[DFT-HSE06] hexagonal LiBeSb (P63mc): calculated minimum direct band gap = 1.765 eV
[DFT-HSE06] orthorhombic RbLiH2I4 (I222): calculated minimum direct band gap = 4.701 eV, mh* (harmonic average over directions) = 0.820 m₀
[GW (G0W0 from r2SCAN)] orthorhombic CaMg2Te3 (Immm): calculated minimum direct band gap = 2.789 eV
[DFT-HSE06] tetragonal In2Ga2AlAs5 (I-4m2), (001) in-plane biaxial strain of -0.8%: calculated minimum direct band gap = 1.097 eV, E_strained − E_unstrained = 1.052 meV atom⁻¹, mean biaxial stress (tension positive) = -0.851 GPa
[DFT-HSE06] tetragonal CsRbCa2As2 (P4mm), lattice fixed to that of CsRbCa2P2: calculated minimum direct band gap = 2.499 eV
[DFT-HSE06] cubic RbBH4 (F-43m): calculated minimum direct band gap = 7.479 eV
[DFT-HSE06] rhombohedral BaZnO2 (R-3m): calculated minimum direct band gap = 4.555 eV
[DFT (LDA)] triclinic SbBr3 (P-1): calculated minimum direct band gap = 2.019 eV
[PBE0] trigonal CaMg5Sb4 (P-3m1): calculated minimum direct band gap = 2.482 eV
[DFT-HSE06] trigonal YKSe2 (P-3m1): calculated minimum direct band gap = 3.452 eV
[DFT-HSE06] orthorhombic GaPO4 (C2221): calculated minimum direct band gap = 6.612 eV [experimental value: GaPO4 (P3121): band gap = 7.1 eV]
[HSE12] kesterite AgCuZnSnSe4: calculated minimum direct band gap = 1.230 eV [experimental value: AgCuZnSnSe4 (alloy, I-4): band gap = 1.12 eV (film)]
[rSCAN] trigonal ScAgS2 (P3m1): calculated minimum direct band gap = 2.277 eV
[DFT-HSE06] tetragonal Ba2ZrTiN4 (I-4), lattice fixed to that of Ba2HfZrN4: calculated minimum direct band gap = 3.073 eV
[HSE06+D3] monoclinic HfZrS4 (P2/m), uniaxial [010] strain of -3%: calculated minimum direct band gap = 1.534 eV, E_strained − E_unstrained = 9.678 meV atom⁻¹, uniaxial normal stress (compression negative) = -4.396 GPa
[DFT-HSE06] monoclinic RuSbS (P21/c): calculated minimum direct band gap = 1.726 eV